TaGe (P63/mmc, no. 194) was studied in optB88-vdW, where its volume equals 22.1 Å^3/atom.
Within PET-OMat-S (machine-learned potential), WTaCSi (Pmm2) is found to have a volume of 13.8 Å^3/atom.
Within PBEsol+D3(BJ), ordered Ga0.5Al0.5Sb (P-4m2, no. 115) ((001)-plane biaxial strain: +2.4%) is found to have a total energy per atom referenced to zero strain of 8.069 meV/atom and an average in-plane stress (tensile positive) of 1.864 GPa.
Within HSE06@PBE, wurtzite magnesium sulfide is found to have a computed smallest direct gap of 4.489 eV.
Within GLLB-SC, AlBP2 (P3m1, no. 156) is found to have a hole effective mass m_h* harmonically averaged over directions of 0.431 m₀.
SrMg2N2 (P-3m1, no. 164) (ε_[11-20] = +0.8%, uniaxial) was studied in PBEsol, where its total energy per atom referenced to zero strain equals 0.455 meV/atom and its uniaxial tensile stress (negative in compression) equals 1.331 GPa.
As measured, BeO (P63mc) has a volume of 6.90 Å³/atom (diffraction). wurtzite BeO (P63mc) was studied in PBE, where its volume equals 7.0 Å^3/atom.
Within revTPSS, L12 scandium trialuminide is found to have a volume of 16.9 Å^3/atom.
HT-lithium cobalt oxide was studied in PBEsol (remark: doubtful), where its computed band gap equals 1.09 eV.
Within PET-OMAD-S (machine-learned potential), ordered Mg0.5Cd0.5Se (P3m1, no. 156) is found to have a volume of 27.2 Å^3/atom.
Within PBE0@PBE, ordered Ga0.5Al0.5N (P4/mmm, no. 123) (ε_[110] = +0.75%, uniaxial) is found to have a computed smallest direct gap of 4.046 eV.
Within PBEsol, AuIn2 (Fm-3m) (at 2 GPa) is found to have a bulk modulus K of 83 GPa.